According to LAK, Al5 Rh3 (Fmm2) has a computed bandgap energy of 0.0 eV.
At the r2SCAN meta-GGA level, Ag1 Mn1 Se2 (I-42d) (remark: not the ground state) shows a computed bandgap energy of 0.0 eV.
According to r2SCAN meta-GGA, Cu2CdGeSe4 (copper cadmium germanium selenide) (I-4) (cell parameters taken from Cu2ZnGeSe4) has a computed bandgap energy of 0.4 eV. Experiment gives unstrained Cu2CdGeSe4 (stannite, I-42m) a band gap of 1.29 eV (300 K, indirect).
According to r2SCAN meta-GGA, C1 Si7 (Cm) has a computed bandgap energy of 0.0 eV.
At the PBEsol0 level, SiP (silicon phosphide) (R-3m) shows a computed bandgap energy of 1.6 eV. As measured, SiP (Cmc21) has a band gap of 1.71 eV.
According to HISS, C3 Ge1 Sn1 Zr3 (Amm2) (cell parameters taken from GeTa3C3Sn) has a computed bandgap energy of 0.0 eV.
According to evGW0@r²SCAN, Hg1 Se1 Te3 Zn3 (R3m) has a computed bandgap energy of 0.8 eV.
At the optB88-vdW level, Ag2 Al1 Ge1 Sr1 (Imm2) shows a computed bandgap energy of 0.0 eV.
At the vdW-DF2 level, Cu2 Hg1 In2 S2 Se3 (Cm) shows a computed bandgap energy of 0.0 eV.
According to DD-PBE0, S4 Sn1 Sr2 (P2_1/m) has a computed bandgap energy of 3.7 eV.
According to DD-RSH-CAM+SOC, tetragonal yttrium niobate (I4_1/a) (+0.75% uniaxial strain parallel to [001]) has a computed bandgap energy of 6.8 eV. In experiments on unstrained YNbO4 (monoclinic fergusonite, C2/c), the band gap is 4.55 eV (powder, UV-vis diffuse reflectance).
At the EV93 level, Cl2 La2 S1 Se1 (Pmn2_1) shows a computed bandgap energy of 1.9 eV.